First-principles data

CdZn3O4 [R-3m], -2% biaxial strain in the (0001) plane / HSE06 / calculated minimum direct energy gap 1.962 eV / median energy of optical transitions 9.280 eV; vs experiment: CdZn3O4 (alloy, P63mc): band gap = 2.46 eV (film, near-band-edge luminescence)
hcp Ar [P63/mmc] / HSE06+D3 / calculated minimum direct energy gap 10.20 eV / polycrystalline shear modulus in the Voigt-Reuss-Hill approximation 1.27 GPa / Young's modulus (Voigt–Reuss–Hill average) 3.26 GPa / energy relative to fcc 0.39 meV/atom / isotropic Poisson ratio (VRH) 0.286; vs experiment: Ar (fcc, Fm-3m): band gap = 14.2 eV; Ar (solid, Fm-3m): shear modulus = 1 GPa (76.8 K, Hill average of single-crystal elastic constants), Young's modulus = 3.5 GPa (0 K), Poisson's ratio = 0.25 (0 K, sonic)
monoclinic Cs2AuCuTe2 [C2/m] / B3LYP / calculated minimum direct energy gap 2.954 eV
Hg2Mg4SeTe5 [P3m1] / HSEsol / calculated minimum direct energy gap 0.922 eV
ScAlCl6, 2D sheet, both in-plane lattice constants changed by +1.5% / HSE06 / calculated minimum direct energy gap 5.351 eV
hexagonal lanthanum yttrium oxide [P-6m2], (0001) plane strained biaxially by -0.8% / LDA / calculated minimum direct energy gap 1.946 eV
LiBGeO4 [I-4], -0.5% biaxial strain in the (110) plane / HSE06@PBE / calculated minimum direct energy gap 6.932 eV
triclinic C10H12N4O5Se [P1] / TASK / calculated minimum direct energy gap 3.833 eV
monoclinic C24H16 [P2_1], at p = 8 GPa / HISS / calculated minimum direct energy gap 0.718 eV / direction-averaged hole mass m_h (harmonic mean) 1.021 m0; vs experiment: C24H16 (P21): optical gap = 2.21 eV (film, UV-vis absorption onset)
rhombohedral PbCdSTe [R3m], +3% (0001) biaxial strain, out-of-plane dimension fixed / HSE06 / calculated minimum direct energy gap 1.158 eV / E_strained − E_unstrained 17.28 meV/atom / mean biaxial stress (tension positive) 3.318 GPa
monoclinic LiP3O8 [C2/m], cell parameters taken from LiAs3O8 / HSE06 / calculated minimum direct energy gap 4.579 eV
α-carbon monoxide, at p = 1.5 GPa / HSE06+D3 / calculated minimum direct energy gap 7.614 eV
trigonal ScGe2BiTe5 [P3m1] / evGW@r2SCAN / calculated minimum direct energy gap 0.982 eV
Bi2SiN2O2 [P-3m1], on the lattice of Bi2CN2O2 / mTASK / calculated minimum direct energy gap 1.657 eV
monoclinic ordered BBr1.5I1.5 [Pm] / HSE06+D3 / calculated minimum direct energy gap 4.285 eV
tetragonal Li2GeCl4 [I4/mmm], cell parameters taken from Li2GeBr4 / HSE06 / calculated minimum direct energy gap 2.597 eV / direction-averaged hole mass m_h (harmonic mean) 0.289 m0
hexagonal lutetium(III) bromide [P6_3/m] / MS0 / calculated minimum direct energy gap 3.925 eV
C6N12O16 [P21/c], at 1 GPa / DD-PBE0 / calculated minimum direct energy gap 5.715 eV
C3H6N10O3 [P1], at 2 GPa / optB88-vdW / calculated minimum direct energy gap 1.524 eV
rhombohedral LiVSe2 [R3m] / LDA / calculated minimum direct energy gap 0.839 eV
orthorhombic CaInNO [Pca2_1], cell parameters taken from CaGaNO / GGA-PBEsol / calculated minimum direct energy gap 1.474 eV
trigonal NaLiTiF6 [P312] / DD-PBE0 / calculated minimum direct energy gap 9.765 eV
tetragonal strontium hafnate, under uniaxial strain of -1.5% in the [110] direction / HSE06 / calculated minimum direct energy gap 5.701 eV / E_strained − E_unstrained 2.923 meV/atom / σ (uniaxial, tension positive) -4.437 GPa; vs experiment: SrHfO3 (Pnma): band gap = 6.1 eV (film, spectroscopic ellipsometry)
CS2 [P42/mnm] / TASK / calculated minimum direct energy gap 3.948 eV